Task: estimate the r²SCANh result for calcium gold titanium oxide (Ca16AuTi15O48) in #1 (remark: the magnetic order is undecided).
Answer: site magnetic moment (max.) 0.66 Bohr magnetons and magnetisation μ0M 0.01 T

Task: estimate the r2SCAN result for thorium manganese silicide (Th3MnSi5) in #74.
Answer: site magnetic moment (max.) 2.92 Bohr magnetons, magnetisation μ0M 0.00 T, magnitude of the spin polarization at the Fermi level 0.00 % and min(E_non-FM) − EFM -24 meV per magnetic atom

Task: estimate the r2SCAN result for MnCoNiGa intermetallic in #119.
Answer: site magnetic moment (max.) 3.39 Bohr magnetons, magnetisation μ0M 1.29 T, magnitude of the spin polarization at the Fermi level 26 % and min(E_non-FM) − EFM 133 meV per magnetic atom
Experimentally, MnCoNiGa (F-43m) has a saturation moment per atom of 1.117 μB (5 K, SQUID magnetometry).

Task: estimate the HSE06 result for AlCrO3 in C2/c.
Answer: site magnetic moment (max.) 2.45 Bohr magnetons, magnetisation μ0M 0.00 T and min(E_non-FM) − EFM -14 meV per magnetic atom

Task: estimate the r2SCAN result for La2NdO4 in P3m1 (remark: 4f moments left out; the magnetic order is undecided).
Answer: site magnetic moment (max.) 0.12 Bohr magnetons and magnetisation μ0M 0.08 T

Q: What does r2SCAN give for titanium iridium nitride (Ti9Ir7N2) in #221 (remark: the magnetic order is undecided)?
A: The site magnetic moment (max.) is 0.21 Bohr magnetons, the magnetisation μ0M is 0.09 T, the magnitude of the spin polarization at the Fermi level is 54 % and the min(E_non-FM) − EFM is -0.7 meV per magnetic atom.

Q: What does r²SCAN+rVV10 give for Mn4(OH)9F7·H2O in #1 (remark: the magnetic order is undecided)?
A: The site magnetic moment (max.) is 2.40 Bohr magnetons, the magnetisation μ0M is 0.46 T and the min(E_non-FM) − EFM is -1 meV per magnetic atom.

Task: estimate the r2SCAN result for LiCu3Co6O12 in P-31m (remark: the magnetic order is undecided).
Answer: site magnetic moment (max.) 0.20 Bohr magnetons, magnetisation μ0M 0.01 T, magnitude of the spin polarization at the Fermi level 22 % and min(E_non-FM) − EFM -2.1 meV per magnetic atom

Task: estimate the r2SCAN result for LiFe3Rh4 in Im-3m.
Answer: site magnetic moment (max.) 3.42 Bohr magnetons, magnetisation μ0M 1.50 T, magnitude of the spin polarization at the Fermi level 17 % and min(E_non-FM) − EFM 109 meV per magnetic atom

Q: What does r²SCAN+rVV10 give for MoCd7As15Se in P1?
A: The site magnetic moment (max.) is 1.93 Bohr magnetons, the magnetisation μ0M is 0.00 T and the min(E_non-FM) − EFM is -6 meV per magnetic atom.

Task: estimate the r2SCAN result for iron nickel phosphide (Fe4Ni5P4) in #87.
Answer: site magnetic moment (max.) 2.53 Bohr magnetons, magnetisation μ0M 0.00 T, magnitude of the spin polarization at the Fermi level 0.00 % and min(E_non-FM) − EFM -20 meV per magnetic atom

Q: What does r²SCAN+U give for magnesium aluminum vanadium oxide (Mg8AlV15O32) in #166?
A: The site magnetic moment (max.) is 1.52 Bohr magnetons, the magnetisation μ0M is 0.00 T and the min(E_non-FM) − EFM is -20 meV per magnetic atom.

Q: What does HSE06 give for LiTiSiO4 in P4122?
A: The site magnetic moment (max.) is 0.65 Bohr magnetons, the magnetisation μ0M is 0.00 T and the min(E_non-FM) − EFM is -70 meV per magnetic atom.

Task: estimate the r2SCAN result for manganese gallium germanide (MnGaGe) in #129.
Answer: site magnetic moment (max.) 3.43 Bohr magnetons, magnetisation μ0M 0.00 T, magnitude of the spin polarization at the Fermi level 0.00 % and min(E_non-FM) − EFM -20 meV per magnetic atom
Experiment gives it an ordered moment of 1.66 μB (Cu2Sb type, for Mn, M(I) site) and a saturation magnetisation of 0.417 T (293 K).

Q: What does r2SCAN give for Sc6InGa intermetallic in #225?
A: The site magnetic moment (max.) is 0.48 Bohr magnetons, the magnetisation μ0M is 0.25 T, the magnitude of the spin polarization at the Fermi level is 73 % and the min(E_non-FM) − EFM is 11 meV per magnetic atom.

Q: What does r2SCAN give for cobalt chromium nitride (Co2CrN3) in #44?
A: The site magnetic moment (max.) is 1.47 Bohr magnetons, the magnetisation μ0M is 0.00 T, the magnitude of the spin polarization at the Fermi level is 0.00 % and the min(E_non-FM) − EFM is -81 meV per magnetic atom.